At the r2SCAN+rVV10 level, Al₂Te₂S (space group #5) shows a magnetization M of 0.00 μB/atom. At the r2SCAN+rVV10 level, the (0001) surface plane of Tl₆Se₂S (space group #148) shows an ionization energy of 4.20 eV. According to r2SCAN+U, MnO(OH)·H2O (space group P1) has a formation energy per atom of -1.31 eV/atom. Measurements on Mn(OH)3 (phase not stated) find a formation enthalpy of -212 kcal/mol (298 K, precipitated). According to r2SCAN+rVV10, Ni₂WO₅ (space group #2) has a volume of 10.3 Å³/atom. According to r2SCAN+U, Cu₂ZnO₃ (space group #119) has an incompressibility of 157 GPa. According to r²SCAN, SnGe₂Si (space group #33) has a magnetization M of 0.00 μB/atom. According to a learned potential, on a structure that the potential relaxed and DFT didn't, Ti₂Mo₂N₃ (space group #166) has a volume of the MLFF-optimized structure without DFT optimization of 10.56 Å³/atom, a MLFF formation energy E_form of the MLFF-optimised structure without DFT re-optimisation of -1.072 eV/atom and a machine-learned force field energy above the hull of competing phases (MLFF-optimised geometry, not optimised by DFT) of 85 meV atom⁻¹. According to r²SCAN, CoAl2Ge (space group C2/m) (no spin) has a formation energy per atom of -0.17 eV/atom. At the r²SCAN level, Fe₂MnAl (space group #38) shows a maximum magnetic moment on an individual atom of 3.15 Bohr magnetons, a Js of 1.85 T, an abs(P(EF)) of 51 % and a FM stabilisation energy against the most favourable competing order of 43 meV per magnetic atom. As measured, Fe2MnAl (Fm-3m) has a saturation moment per atom of 0.295 μB (spontaneous magnetisation). According to r2SCAN+rVV10, NbFe₂ (space group #139) has a maximum magnetic moment on an individual atom of 2.44 Bohr magnetons, a Js of 1.06 T, an abs(P(EF)) of 1 % and a FM stabilisation energy against the most favourable competing order of 41 meV per magnetic atom. According to r²SCAN, DyPtAu (space group #189) has a shear elastic modulus of 30 GPa and a Young's modulus of 84 GPa. At the r²SCAN level, KGd₄H₃Br₈ (space group #187) shows a volume of 28.6 Å³/atom. According to PBEsol, TaFe2 (space group P63/mmc) (remark: the magnetic order is undecided) has a maximum magnetic moment on an individual atom of 0.82 Bohr magnetons, a Js of 0.13 T and an abs(P(EF)) of 3 %. At the r²SCAN level, the (001) surface plane of TaMn₂B₄ (space group #71) shows an electron work function of 3.40 eV. According to HSE06, K3Ti3N5 (space group Cmc21) has a magnetization M of 0.00 μB/atom. At the r2SCAN+rVV10 level, NiGaS₂ (space group #24) shows a shear elastic modulus of 36 GPa and a Young's modulus of 95 GPa. According to r²SCAN, BaCa₂O₃ (space group #51) has a magnetization M of 0.00 μB/atom. At the r2SCAN+rVV10 level, Th₂HfZr₃Se₆S₆ (space group #1) shows a magnetization M of 0.00 μB/atom. According to r²SCAN, V₅PdSb₃ (space group #193) has a formation energy per atom of -0.15 eV/atom. According to r²SCAN, Sr₃ScInSb₄ (space group #31) has a calculated direct band gap of 0.89 eV. At the r2SCAN+U level, Li₃FeO₄ (space group #31) shows a formation energy per atom of -1.69 eV/atom. According to r²SCAN, Mn2AlC (space group P63/mmc) has a volume of 11.3 Å³/atom. At the r2SCAN+rVV10 level, LaW2As5 (space group Pm) shows a formation energy per atom of -0.40 eV/atom. According to r²SCAN, Fe₇Co₈In (space group #221) has a formation energy per atom of -0.15 eV/atom.